Computed values

formula & symmetry & case & measured & method & remark & result \\
\hline
Nb₄W₅ & #139 & +3.6% uniaxial strain parallel to [110] & - & r2SCAN meta-GGA & - & DOS near E_F (about ±0.2 eV) 0.563 states/eV per atom; strain-induced change in total energy 13.23 meV per atom; uniaxial stress σ (positive in tension) 7.470 GPa \\
FePd₂Ni & #10 & under 12 GPa & - & MN15-L & - & DOS near E_F (about ±0.2 eV) 0.743 states/eV per atom; avg. Fermi velocity v_F 3.823 10⁵ m/s; spin polarisation in the vicinity of the Fermi level -68.04 %; largest atomic spin magnetic moment 3.380 μB \\
Cr2Br7Cl & Cm & - & - & rVV10 & - & cell volume per atom 27 Å³ per atom \\
A15 Ti3Ir & Pm-3n & +2.25% uniaxial strain along [110] & unstrained Ti3Ir (Pm-3n): volume 15.71 Å³/atom (diffraction) & HSE06 hybrid DFT & - & cell volume per atom 16 Å³ per atom \\
PuGa2 & P6/mmm & - & - & WC & - & DOS near E_F (about ±0.2 eV) 1.884 states/eV per atom; avg. Fermi velocity v_F 1.505 10⁵ m/s; spin polarisation in the vicinity of the Fermi level 67.90 %; largest atomic spin magnetic moment 4.922 μB \\
1T-hafnium(IV) selenide & #164 & ε = +4.5% along [11̄00], all other strain components zero & - & HSE06+D3 & - & mean nearest-neighbour distance 2.667 Å; shortest center-to-vertex distance in the Se coordination polyhedron 2.667 Å; longest Se–neighbour distance in the first coordination sphere 2.704 Å \\
CuAl & #187 & - & CuAl (C2/m): volume 14.03 Å³/atom (diffraction) & EAM (force field) & - & cell volume per atom 15 Å³ per atom \\
MgVO₃ & #148 & AFM, alternating (101̄0) planes & - & PBEsol+SOC & - & magnetic moment per atom 0.0 μB per atom \\
ScPb₂TaO₆ & #87 & - & - & DFT (PBEsol) & - & cell volume per atom 13 Å³ per atom \\
Cs₂TlAlCl₆ & #225 & lattice fixed to that of Cs₂TlRhCl₆ & - & r2SCAN meta-GGA & - & K_0 26 GPa \\
Ta4AuC2Bi & P-6m2 & - & - & optB88-vdW & - & calculated band gap 0.0 eV \\
RuIrNi₂Al₄ & #25 & (001) in-plane biaxial strain of +0.75% & - & TPSS & doubtful: the k-mesh, or the interpolation on it, may be too coarse & DOS near E_F (about ±0.2 eV) 0.432 states/eV per atom \\
Ba3CoTa2O9 & P-3m1 & - & a = 5.775, c = 7.091 Å (hexagonal (trigonal) triple perovskite, 300 K, powder XRD) & r2SCAN meta-GGA & - & theoretical density 7.928 g/cm^3; mean nearest-neighbour distance 2.165 Å; lattice parameter along the a axis 5.769 Å; unit-cell parameter c 7.098 Å; mean Ta-site bond distance (CN = 6) 2.009 Å \\
MgAuSb & F-43m & +2% biaxial strain in the (001) plane, other dimensions held & - & PET-OMAD-S (machine-learned potential) & - & lowest ω_opt(Γ) (< 0 if imaginary) 108.4 1/cm \\
HgIn2Se4 & I-4 & - & - & r2SCAN meta-GGA & - & average electron effective mass 0.12 mₑ \\
SiF4 & C2/c & - & - & r²SCAN+rVV10 & doubtful & harmonic mean of the directional hole effective masses 6.756 mₑ \\